MACE-MPA-0 (machine-learned potential) run on MgZrIrRh in P-42m, No. 111 finished: volume = 17 Å³/atom
DFT-HSE06 run on Sn3CuAg2 in R-3c, No. 167 finished: volume = 22 Å³/atom
DFT-r2SCAN run on anticotunnite lithium oxide, at 16 GPa finished: volume = 7 Å³/atom [experimental value: Li2O (Fm-3m) at ambient pressure: volume = 8.22 Å³/atom (diffraction)]
rev-vdW-DF2 run on Ta2SnS4Se2 in P3m1, No. 156 finished: volume = 22 Å³/atom
r²SCAN+D3(BJ) run on NiO2 in P63mc finished: volume = 10 Å³/atom
PET-OMat-S (machine-learned potential) run on HoMn2 in Fd-3m, No. 227 finished: volume = 17 Å³/atom
DFT-PBEsol run on RuCu2 in Cmcm finished: volume = 12 Å³/atom
EAM (force field) run on Pt5Ni in Cmmm, No. 65 finished: volume = 14 Å³/atom
DFT-PBEsol run on Li2AgAuSb4 in P1, No. 1 finished: volume = 23 Å³/atom
r²SCAN+D3(BJ) run on TiTa2NbS8 in P2/m finished: volume = 19 Å³/atom
PET-OMat-S (machine-learned potential) run on CrGaAl2 in I4/mmm, No. 139 finished: volume = 14 Å³/atom
DFT-HSE06 run on BaPbHf2O6 in Fm-3m finished: volume = 14 Å³/atom
PET-OMat-S (machine-learned potential) run on Cu5Ge in R32, No. 155, +0.75% uniaxial strain along [11-20] finished: volume = 12 Å³/atom
PET-OMAD-S (machine-learned potential) run on Ta4Nb5 in I4/mmm, No. 139 finished: volume = 18 Å³/atom
DFT-PBEsol run on Mn3Pd5 in P4/mmm, No. 123, spins alternating (110) planes finished: volume = 14 Å³/atom
PET-OMat-S (machine-learned potential) run on Ga6InN2As5 in Cm, No. 8 finished: volume = 20 Å³/atom
DFT-r2SCAN run on CsRbAu2SSe in Amm2, No. 38 finished: volume = 37 Å³/atom
PET-OMAD-S (machine-learned potential) run on zinc germanium arsenide (ZnGeAs2) in Pmm2, No. 25 finished: volume = 22 Å³/atom [experimental value: ZnGeAs2 (I-42d): volume = 22.40 Å³/atom (diffraction)]
DFT-PBEsol run on LaMnGe in P4/nmm, No. 129 finished: volume = 20 Å³/atom
PET-OMat-S (machine-learned potential) run on NbNi2 in Fd-3m, No. 227 finished: volume = 13 Å³/atom
DFT (LDA) run on TiSn3S6Se2 in C2, No. 5 finished: volume = 22 Å³/atom
HSE06+D3(BJ) run on C2H4O2SSe in Pc finished: volume = 12 Å³/atom [experimental value: volume = 11.87 Å³/atom (173 K, diffraction)]
CHGNet 0.3.0+D3(BJ) (machine-learned potential) run on 1T-tin diselenide in P-3m1, No. 164, +1.5% biaxial strain in the (10-10) plane finished: volume = 25 Å³/atom [experimental value: unstrained SnSe2 (P-3m1): volume = 25.64 Å³/atom (diffraction)]
DFT-PBEsol run on Fe4Co2PdNi in P4mm, No. 99, +2% uniaxial strain along [110] finished: volume = 12 Å³/atom